Calculated properties

With r²SCAN, we obtain for barium metatantalate (P-31m) a harmonic mean of the directional hole effective masses of 1.109 mₑ.
Calculations on a neutral tantalum self-interstitial (Ta_i) in Ba2ScTaO6 (P4/mmm) (simulation box of 30 atoms) with LDA (remark: doubtful: a label or description may not fit the structure that was computed) yield a calculated largest eigenvalue gap in the neighborhood of the Fermi level of 1.787 eV. In experiments on undoped Ba2ScTaO6 (Fm-3m), the band gap is 4.66 eV (powder, diffuse reflectance).
With SOGGA, we obtain for Co3Ga2Al2 (R-3m) a formation energy per atom of -0.42 eV/atom.
Calculations on the (100) BaAgSF surface (P4/nmm) (d_slab = 16.8 Å) with r²SCAN yield a surface energy per unit area of 0.68 J/m2.
With HSEsol, we obtain for an ultrathin sheet of La2PbI2 (R-3m) (1-layer slab) an electron affinity (EA) of 4.07 eV.
Calculations on the (0001) ScAl2Si2 surface (P-3m1) (d_slab = 18.5 Å) with HSE yield a workfunction of 4.07 eV.
Calculations on a neutral gallium vacancy defect (Vac_Ga) in orthorhombic gallium(III) selenide (simulation box of 45 atoms) with GGA-PBEsol (remark: doubtful: the moment doesn't fit the electron count, so bands are partly filled on this k-mesh) yield a calculated largest eigenvalue gap in the neighborhood of the Fermi level of 0.535 eV and a calculated E_LUMO − E_HOMO of 0.000 eV. As measured, undoped Ga2Se3 (phase not stated) has a band gap of 1.9 eV.
With B3PW91, we obtain for a neutral lithium vacancy defect (Vac_Li) in tetragonal antiperovskite Li2HOCl (simulation box of 40 atoms) a calculated largest eigenvalue gap in the neighborhood of the Fermi level of 6.434 eV, a calculated E_LUMO − E_HOMO of 0.000 eV, a total magnetization of the cell of 1 μB and a maximum spin magnetic moment on a single atom of 0.280 μB.
With SCAN, we obtain for a strontium-for-rubidium substitution (Sr_Rb) (next to 3 Bi and 6 K) in Rb2K4SbBi (P-6m2) (x_Sr = 12.5%) (remark: doubtful: the moment doesn't fit the electron count, so bands are partly filled on this k-mesh) a calculated E_LUMO − E_HOMO of 0.000 eV.
Calculations on Li6Ba4TaNbN8 (C2) with LDA yield a calculated bandgap energy of 2.38 eV.
Calculations on diindium pentatelluride (C2/m) with r2SCAN+D3(BJ)-ATM yield an electron effective mass of 0.32 mₑ.
With HSE, we obtain for a neutral iron vacancy defect (Vac_Fe) in FeCo3PtNi3 (R-3m) (simulation box of 32 atoms) (remark: doubtful) a total magnetization of the cell of 44.43 μB.
With PET-OMat-S (machine-learned potential), we obtain for the (100) LaFeIrSi2 surface (I-4m2) (d_slab = 6.1 Å) a surface energy per unit area of 1.71 J/m2.
Calculations on the (110) Al2PSb surface (Pmc21) (d_slab = 10.6 Å) with HSE yield a valence band maximum below the vacuum level of 5.66 eV.
Calculations on a niobium-for-tellurium substitution (Nb_Te) (site 1 of 2) in YAgTe2O8 (I-4) (1-in-8 replacement) with r²SCAN yield a cell length a of 5.227 Å, a mean dopant-site bond length (CN = 4) of 1.888 Å and a relative variation of the volume per atom of -1.771 %.
Calculations on a tantalum-for-titanium substitution (Ta_Ti) in Ti8Co2PdSb4 (C2) (1-in-16 replacement) with PET-OMat-S (machine-learned potential) yield a ΔE_sub of 0.66 eV.
With PET-OMat-S+D3(BJ) (machine-learned potential), we obtain for Na substituting for Mo in 2H-MoS2 (P63/mmc) (1 in 18) a ΔE_sub of 4.85 eV.
With r2SCAN+SOC, we obtain for a neutral Hf-on-Zr antisite (site 1 of 2) in HfZr2MoC4 (R3m) (32-atom cell) (remark: doubtful: the cells may differ in a second way, such as a distortion that only some of them made, so their differences needn't come from the stated change) a mean density of states in a window of roughly ±0.4 eV centred on E_F of 0.236 states/eV per atom.
With WC, we obtain for the (100) surface of LaSc2Rh9 (C2/m) (12.6 Å film) a workfunction of 4.20 eV.
Calculations on a neutral indium vacancy defect (Vac_In) (site 2 of 2) in In2Ga5Sb7 (R3m) (pure-element reservoirs, 42-atom supercell) with SOGGA11 (remark: doubtful: it includes the strain energy of another functional's geometry) yield an E_f of 0.78 eV.
With HSE12s, we obtain for the (110) AuPb3 surface (I-42m) (d_slab = 8.5 Å) (remark: doubtful: it includes the strain energy of another functional's geometry) a surface energy per unit area of 0.44 J/m2.
Calculations on Sn substituting for P in Ag5PO4Se (P4/nmm) (1 in 4) with HSE yield a calculated largest eigenvalue gap in the neighborhood of the Fermi level of 1.172 eV and a calculated E_LUMO − E_HOMO of 0.000 eV.
With r²SCAN, we obtain for a neutral platinum vacancy defect (Vac_Pt) in Pt3Ag5 (R-3m) (platinum-rich, 32 atoms/cell) an E_f of 1.50 eV.
With AM05, we obtain for the (110) Ti3In surface (Fm-3m) (d_slab = 4.6 Å) (remark: doubtful: it includes the strain energy of another functional's geometry) a surface energy per unit area of 1.63 J/m2.